Computed values

Formula; Space group; System; Method; Mean atomic volume [Å3/atom]; measured
CrPtPdNi; P2/m; +0.8% biaxial strain in the (010) plane; DFT-PBEsol; 13.4; -
CuAuLu₂; Pmc2₁; -; r2SCAN+D3(BJ); 20.8; -
Sr₆N₂BiAs; Fm3̄m; -; DFT (r2SCAN); 27.6; -
Cu₄PbSrO₆; C2/m; under uniaxial strain of -4.5% in the [100] direction; GAM; 14.4; -
CdLi₄N₂; C2/m; (0001) biaxial strain, ε = -2.4%; DFT-PBEsol; 10.5; -
InGa3AlSb5; Cm; -1.5% uniaxial strain along [1-100]; PET-MAD-S 1.6 (machine-learned potential); 30.0; -
Au2CdSiS3Te; Cm; -; hybrid DFT (HSE06); 24.3; -
ZrMoCN; R3m; at 3 GPa; PET-MAD-S 1.6 (machine-learned potential); 11.2; -
AlGa4NAs4; R3m; -; PET-MAD-S 1.6 (machine-learned potential); 20.2; -
ScY₂LaP₄; Cmmm; -; DFT-PBEsol; 22.1; -
In₂MgSe₂Te₂; C2; (001) biaxial strain, ε = -3.6%; DFT-PBEsol; 30.1; -
Al₄NiCoRh₂; P4mm; -; HSE12; 12.5; -
C10H8N2S2; P21/c; at 4.5 GPa; rVV10; 8.8; C10H8N2S2 (P21/c) at ambient pressure: volume = 10.94 Å³/atom (153 K, diffraction)
InCuSTe; R3m; -; DFT-PBEsol; 25.4; -
ScPt2Cd; Fm-3m; -; SevenNet-l3i5 (machine-learned potential); 17.8; -
In₂PSb; P4̄m2; at a pressure of 1.5 GPa; DFT (r2SCAN); 23.7; -